Calculated properties

compound; symmetry; system; theory; remark; result; experimental value
InYZnGeN4; C2, monoclinic; -; TPSSh; -; "reflectance at 589 nm 20.36 %; refractive index at 589 nm 2.645; optical extinction coefficient at a wavelength of 589 nm 0.002; refractive index at 193 nm 2.444; optical extinction coefficient at a wavelength of 193 nm 1.804"; -
Sc3Zn2In; P4/mmm; -; PBEsol; -; lowest optical-branch frequency at the BZ center (negative for an imaginary mode) 87.04 1/cm; -
YbBr2; Pbca; (010) surface, 13.5 Å film; PBEsol; -; CBM depth below vacuum 3.80 eV; -
Fe2Sr3O7; I4/mmm, tetragonal; C-on-O substitution (site 1 of 3), 1 out of 28; r2SCAN+rVV10; doubtful; DOS spin polarization near EF 10.88 %; -
Ag8Ni; I4/mmm, tetragonal; Pt-on-Ag substitution (next to 10 Ag and 2 Ni), 1 out of 24; PBEsol; -; ΔE_sub -0.13 eV; -
Pd3Ta; Pmmn, orthorhombic; -; MS-PBEl; doubtful: it includes the strain energy of another functional's geometry; formation energy from the elements -0.52 eV per atom; Pd3Ta (I4/mmm): formation enthalpy -144.4 kJ/mol (direct synthesis calorimetry at 1473 K)
RuSnPb; Ima2; -; SevenNet-l3i5 (machine-learned potential); -; "GH 21.14 GPa; isotropic Young's modulus in the Voigt–Reuss–Hill (VRH) scheme 58.84 GPa; highest Gamma-point phonon wavenumber of the calculated cell 174.4 1/cm; ΔH_mix relative to RuSn2 (I4/mcm) and RuPb2 (I4/mcm) 0.451 meV/atom; Poisson's ratio from the Hill-averaged bulk and shear moduli 0.391; speed of sound (longitudinal, polycrystalline) 3.285 km/s"; -
ordered K0.75Na0.25NbO3; Im-3m, cubic; -; SevenNet-l3i5+D3(BJ) (machine-learned potential); -; "GH 102.0 GPa; isotropic Young's modulus in the Voigt–Reuss–Hill (VRH) scheme 257.8 GPa; highest Gamma-point phonon wavenumber of the calculated cell 836.7 1/cm; Poisson's ratio from the Hill-averaged bulk and shear moduli 0.264; speed of sound (longitudinal, polycrystalline) 8.416 km/s; vt (polycrystal) 4.769 km/s"; -